Computed values

Experimentally, PbSe0.5Te0.5 (alloy, Fm-3m) has a band gap of 0.3 eV (300 K, optical gap). With r2SCAN50, we obtain for trigonal ordered PbSe0.5Te0.5 (P-3m1) a theoretical energy gap of 3.19 eV.
With RPA@r2SCAN, we obtain for PbBi2S4 (R-3m) a formation enthalpy of -0.54 eV per atom.
Calculations on tetragonal MgSn4S5 (I4/m) with r2SCAN meta-GGA (remark: doubtful) yield a harmonic mean of the directional hole effective masses of 0.441 mₑ.
With GAM, we obtain for tetragonal Ba2OTe (P4/nmm) an electron effective mass m* of 0.41 mₑ.
With r2SCAN+D3(BJ), we obtain for C4H16Cl6N2Pt (Immm) (-2.4% uniaxial strain along [100], other dimensions held) (remark: doubtful) a harmonic mean of the directional hole effective masses of 4.696 mₑ.
Calculations on hexagonal K2Cu (P6/mmm) with r2SCAN meta-GGA yield an average DOS within approximately ±0.2 eV of the Fermi level of 0.393 states/eV per atom and an average electron speed at the Fermi level of 6.408 10⁵ m/s.
With PET-OMat-S (machine-learned potential), we obtain for orthorhombic Mo5Ir (Amm2) a lowest optical phonon frequency at Γ (imaginary shown as negative) of -141.3 cm^-1.
With r2SCAN+rVV10, we obtain for monoclinic Ag4Au5Zn (P2/m) an average DOS within approximately ±0.2 eV of the Fermi level of 0.262 states/eV per atom.
With r2SCAN meta-GGA, we obtain for hexagonal Zr6CrAs2 (P-62m) (at 15 GPa) an a-axis lattice constant of 7.277 angstrom, a lattice parameter c of 3.487 angstrom, a mass per unit volume of 7.779 g/cm^3, an avg. NN distance rNN of 2.670 angstrom, a shortest Cr–neighbor distance in the first coordination shell of 2.517 angstrom and a longest Cr bond length in the first coordination shell of 2.517 angstrom.
Calculations on tetragonal WCr2PtC (P4/mmm) (on the lattice of WCr2PtN) with MACE-MPA-0 (machine-learned potential) yield a VRH shear modulus G of 137.5 GPa, an E_VRH of 360.6 GPa, a Hill-averaged Poisson ratio of 0.311, a longitudinal sound speed in the polycrystalline material of 6.124 km/s, a transverse sound velocity vt of the polycrystalline aggregate of 3.205 km/s and a θD from elastic constants of 462.7 K.
Calculations on hexagonal Ni3Pt (P63/mmc) (on the lattice of Ni3Fe) with DFT-LDA yield an average DOS within approximately ±0.2 eV of the Fermi level of 1.769 states/eV per atom, a spin polarization P close to the Fermi level of -49.53 %, a largest on-site spin moment of 0.552 μ_B and a M_orb for the most magnetic atomic species of 0.007 μ_B.
With GGA-PBEsol, we obtain for hexagonal BaAg2 (P6/mmm) (remark: without LO-TO splitting) a highest optical phonon frequency at Γ of 134 cm^-1.
With WC, we obtain for tetragonal CoNi3Ge2 (P4mm) (on the lattice of PtNi3Ge2) a theoretical energy gap of 0.00 eV.
Calculations on tetragonal La2NBi (P4/nmm) with AM05 yield an average DOS within approximately ±0.2 eV of the Fermi level of 0.141 states/eV per atom.
With r2SCAN meta-GGA, we obtain for orthorhombic SnGe10C3 (Imm2) an a-axis lattice constant of 3.612 angstrom, a unit-cell edge length b of 3.848 angstrom, a lattice parameter c of 37.92 angstrom, a mass per unit volume of 5.552 g/cm^3 and an avg. NN distance rNN of 2.254 angstrom.
Calculations on HgCd3S3Te (P3m1) with PET-MAD-S 1.6+D3(BJ) (machine-learned potential) yield a formation enthalpy of -0.60 eV per atom.